{"formula": "NiAs-type MgTe", "xc": "r²SCAN+rVV10", "static εr": 17.6, "experiment": "MgTe (β, wurtzite, P63mc): static permittivity = 6.1"}
{"formula": "orthorhombic FeTeSe", "sg": "Pmn21, orthorhombic", "xc": "r2SCAN", "static εr": 24.7}
{"formula": "cubic MgAl2Te4", "sg": "Fd-3m, cubic", "xc": "r²SCAN+rVV10", "static εr": 12.8}
{"formula": "monoclinic LaCuTeSe", "sg": "P21/m, monoclinic", "xc": "r2SCAN", "static εr": 17.8}
{"formula": "NaAuTe", "sg": "Pnma", "xc": "r²SCAN+rVV10", "static εr": 12.0}
{"formula": "triclinic TaWO5(ClO2)", "sg": "P-1, triclinic", "xc": "r²SCAN+rVV10", "static εr": 48.5}
{"formula": "cinnabar-type HgTe", "xc": "r2SCAN", "static εr": 29.0, "experiment": "HgTe (F-43m): static permittivity = 20 (reststrahlen reflectivity)"}
{"formula": "tetragonal Li3NbO4", "sg": "I-42m, tetragonal", "xc": "r2SCAN", "static εr": 6.3, "experiment": "Li3NbO4 (phase not stated): static permittivity = 15.8 (ceramic, at microwave frequency, sintered at 930 °C for 2 h)"}
{"formula": "TlCuZrS3", "sg": "Cmcm", "xc": "r2SCAN", "static εr": 41.9}
{"formula": "tetragonal Zn2Si2O3(BO3)2", "sg": "P-4, tetragonal", "xc": "r²SCAN+rVV10", "static εr": 4.6}
{"formula": "orthorhombic CdSiP2", "sg": "Pca21, orthorhombic", "xc": "r²SCAN+rVV10", "static εr": 12.0}
{"formula": "hexagonal NaZnP", "sg": "P63/mmc, hexagonal", "xc": "r2SCAN", "static εr": 13.5}
{"formula": "trigonal SrLa4Ti4O15", "sg": "P3c1, trigonal", "xc": "r2SCAN", "static εr": 60.6, "experiment": "SrLa4Ti4O15 (P-3c1): static permittivity = 43.8 (at microwave frequency)"}
{"formula": "hexagonal NaPd2S3", "sg": "P63mc, hexagonal", "xc": "r²SCAN+rVV10", "static εr": 14.6}
{"formula": "trigonal Cs2BiReO6", "sg": "P3m1, trigonal", "xc": "r2SCAN", "static εr": 6.5}
{"formula": "trigonal KBaScF6", "sg": "P3, trigonal", "xc": "r2SCAN", "static εr": 9.8}
{"formula": "trigonal Li3H2F", "sg": "P-3m1, trigonal", "xc": "r2SCAN", "static εr": 11.0}
{"formula": "beta-SrBr2", "sg": "Fm-3m, cubic", "xc": "r²SCAN+rVV10", "static εr": 7.6}
{"formula": "rhombohedral NaNbO3", "sg": "R3m, rhombohedral", "xc": "r2SCAN", "static εr": 57.0, "experiment": "NaNbO3 (Pbcm): static permittivity = 209 (approximate value)"}
{"formula": "AgI", "sg": "P-6m2", "xc": "r²SCAN+rVV10", "static εr": 15.7, "experiment": "AgI (zinc blende, F-43m): static permittivity = 7"}
{"formula": "rhombohedral Na3Al(PO4)2", "sg": "R3, rhombohedral", "xc": "PBEsol", "static εr": 8.7}
{"formula": "trigonal BaPb2P2", "sg": "P-3m1, trigonal", "xc": "r²SCAN+rVV10", "static εr": 16.8}
{"formula": "demicheleite-(Cl) (BiSCl)", "xc": "r²SCAN+rVV10", "static εr": 29.5}
{"formula": "cubic perovskite AgMgF3", "sg": "Pm-3m, cubic", "xc": "HSE06", "static εr": 19.7}
{"formula": "orthorhombic LiCN", "sg": "Pnma, orthorhombic", "xc": "r2SCAN", "static εr": 3.2}
{"formula": "rhombohedral ZrSnF6", "sg": "R-3, rhombohedral", "xc": "r2SCAN", "static εr": 17.3}
{"formula": "orthorhombic ordered K0.75Na0.25F", "sg": "Fmm2, orthorhombic", "xc": "r2SCAN", "static εr": 7.2}
{"formula": "orthorhombic Cs2ZrO3", "sg": "Cmcm, orthorhombic", "xc": "r²SCAN+rVV10", "static εr": 12.3}
{"formula": "rhombohedral PbI2", "sg": "R3m, rhombohedral", "xc": "r²SCAN+rVV10", "static εr": 11.2, "experiment": "PbI2 (P-3m1): static permittivity = 20.8"}
{"formula": "CdHfF6", "sg": "R-3", "xc": "r2SCAN", "static εr": 6.0}
{"formula": "K3Lu(PO4)2", "sg": "P-3m1", "xc": "r2SCAN", "static εr": 15.1}
{"formula": "layered LiCoO2", "sg": "R-3m, rhombohedral", "xc": "r2SCAN", "static εr": 13.2}